LDA predicts that oxygen-deficient Al-doped rutile TiO2 (2 Ti-site Al and 1 O vacancy in 16 f.u.) (lowest arrangement found, (110) film clamped to the lattice of IrO2, space group Cm, the ideal rutile cell's axes a ≤ b) (remark: not checked against measurements; the rutile cell can't hold a distortion that may lower it; for one orientation of the dopants) has a lattice constant a of 4.428 Å, a cell parameter along the b axis of 4.428 Å, a c of 3.140 Å, a V_f.u. of 30.78 Å3 and a maximum lattice angle deviation from 90° of 0.8 degrees.
r2SCAN+rVV10 predicts that SrTiO3 with the perovskite structure ((111) film at -1% biaxial strain, space group C2/c, pseudocubic axes a ≤ b ≤ c) (remark: not checked against measurements; its symmetry isn't settled) has a lattice constant a of 3.876 Å, a cell parameter along the b axis of 3.876 Å, a c of 3.886 Å, a V_f.u. of 58.37 Å3, an average bond angle at the anions bridging octahedra of 172.7 degrees and a maximum lattice angle deviation from 90° of 0.7 degrees.
r2SCAN+rVV10 predicts that Hf-doped anatase TiO2 (5 Hf replacing Ti per 8 f.u.) (one quasi-random cell, stress-free, space group P2, the ideal anatase cell's axes a ≤ b) (remark: not checked against measurements) has a lattice constant a of 3.904 Å, a cell parameter along the b axis of 3.904 Å, a c of 10.183 Å, a V_f.u. of 38.79 Å3 and a maximum lattice angle deviation from 90° of 0.2 degrees.
LDA predicts that oxygen-deficient Ga-doped rutile TiO2 (2 Ti-site Ga and 1 O vacancy in 8 f.u.) (lowest arrangement found, (110) film at 0% biaxial strain, space group Cm, the ideal rutile cell's axes a ≤ b) (remark: not checked against measurements; for one orientation of the dopants) has a lattice constant a of 4.550 Å, a cell parameter along the b axis of 4.550 Å, a c of 2.946 Å, a V_f.u. of 30.48 Å3 and a maximum lattice angle deviation from 90° of 1.8 degrees.
r²SCAN predicts that layered hexagonal phase of Ga0.75Sc0.25N with an indium cation fraction of 2.08%, constrained to stay flat (stress-free, one quasi-random Ga35Sc12InN48 cell) (remark: not checked against measurements) has an a of 3.425 Å and a lattice parameter c of 4.608 Å.
r2SCAN+rVV10 gives zb-GaN:Sc with Sc on 20.8% of cation sites (stress-free, one quasi-random Ga38Sc10N48 cell) an a of 4.568 Å.
r²SCAN predicts that zb-AlN:Yb with Yb on 25% of cation sites (stress-free, one quasi-random Al36Yb12N48 cell) (remark: not checked against measurements) has an a of 4.563 Å.
GGA-PBEsol gives Zn0.67Mg0.33O (wurtzite), Be content 8.33% of cation sites (stress-free, one quasi-random Zn28Mg16Be4O48 cell) (remark: not checked against measurements) an a of 3.201 Å and a lattice parameter c of 5.102 Å.
HSE predicts that ZnO in the wurtzite structure with 4.17% of its O atoms removed without charge compensation (stress-free, Zn48O46 cell) (remark: not checked against measurements) has an a of 3.233 Å and a lattice parameter c of 5.190 Å.
r²SCAN gives a random bcc Mo0.5Nb0.5 alloy an a of 3.221 Å, an average Mo-Mo nearest-neighbor distance of 2.764 Å, a Mo-Nb bond length (average) of 2.787 Å and an average Nb-Nb nearest-neighbor distance of 2.820 Å.
GGA-PBEsol gives magnesium- and silicon-codoped wurtzite AlN, with 16.7% and 16.7% of cation sites occupied, respectively ((0001) film at +3% biaxial strain, one quasi-random Al32Mg8Si8N48 cell) (remark: not checked against measurements) an a of 3.220 Å and a lattice parameter c of 4.887 Å.
HSE predicts that wurtzite AlN with In on 50% of the cation sites (stress-free, one quasi-random Al24In24N48 cell) (remark: not checked against measurements) has an a of 3.316 Å and a lattice parameter c of 5.335 Å.
GGA-PBEsol predicts that rock salt Al0.83Sc0.17N with Gd on 8.33% of the cation sites (stress-free, one quasi-random Al36Sc8Gd4N48 cell) (remark: not checked against measurements) has an a of 4.233 Å.
GGA-PBEsol predicts that wurtzite ZnO with silicon substituted on 4.17% of cation sites and a compensating cation-vacancy concentration of 4.17% of cation sites (stress-free, one quasi-random Zn44Si2O48 cell) (remark: not checked against measurements) has an a of 3.220 Å and a lattice parameter c of 5.196 Å.
r²SCAN gives calcium- and silicon-codoped wurtzite GaN, with 25% and 25% of cation sites occupied, respectively (stress-free, one quasi-random Ga24Ca12Si12N48 cell) (remark: not checked against measurements) an a of 3.286 Å and a lattice parameter c of 5.186 Å.
r2SCAN+rVV10 predicts that rutile TiO2 with 2 Al for Ti and 1 O vacancy in 16 formula units (lowest arrangement found, (100) film clamped to the lattice of RuO2, space group P1, the ideal rutile cell's axes) (remark: not checked against measurements; the rutile cell can't hold a distortion that may lower it) has a lattice constant a of 4.503 Å, a cell parameter along the b axis of 4.466 Å, a c of 3.106 Å, a V_f.u. of 31.23 Å3 and a maximum lattice angle deviation from 90° of 0.9 degrees.
r²SCAN gives polar orthorhombic (Pca21) ZrO2 with Ce on 25% of the cation sites (stress-free, one quasi-random Zr24Ce8O64 cell) (remark: the polar phase is strongly distorted) an a of 5.348 Å, a unit-cell edge b of 5.184 Å and a lattice parameter c of 5.207 Å.
r2SCAN+rVV10 gives B1-phase AlN with Mg occupying 25% and Mo occupying 8.33% of cation sites (stress-free, one quasi-random Al32Mg12Mo4N48 cell) (remark: not checked against measurements) an a of 4.138 Å.
GGA-PBEsol gives zb-Al0.67Sc0.33N:Y with Y on 4.17% of cation sites (stress-free, one quasi-random Al30Sc16Y2N48 cell) (remark: not checked against measurements) an a of 4.567 Å.
GGA-PBEsol gives layered hexagonal phase of GaN with a scandium cation fraction of 8.33%, constrained to stay flat (clamped to the wurtzite phase's (0001) plane at +2% biaxial strain, one quasi-random Ga44Sc4N48 cell) (remark: not checked against measurements) an a of 3.274 Å and a lattice parameter c of 4.830 Å.
LDA gives (Be, Hf) co-doped layered hexagonal AlN with 16.7% Be and 16.7% Hf on the cation sites, layers held flat (stress-free, one quasi-random Al32Be8Hf8N48 cell) (remark: not checked against measurements) an a of 3.292 Å and a lattice parameter c of 4.262 Å.
Experiment gives HfAl (Cmcm) a = 3.253, b = 10.822, c = 4.28 Å (on the paper's own axes). r²SCAN gives CrB-type HfAl (space group Cmcm) a lattice constant a of 3.2501 Å, a unit-cell edge length b of 10.820 Å and a c of 4.2713 Å.
LDA gives Pca2₁ Hf0.5Zr0.5O2 with Sc on 6.25% and Ta on 6.25% of the cation sites (stress-free, one quasi-random Hf14Zr14Sc2Ta2O64 cell) (remark: not checked against measurements) an a of 5.187 Å, a unit-cell edge b of 4.982 Å and a lattice parameter c of 5.003 Å.
r²SCAN predicts that layered hexagonal (held flat) Al0.67Sc0.33N with compensating vacancies on 2.08% of the cation sites and compensating vacancies on 2.08% of the N sites (stress-free, one quasi-random Al31Sc16N47 cell) has an a of 3.437 Å and a lattice parameter c of 4.300 Å.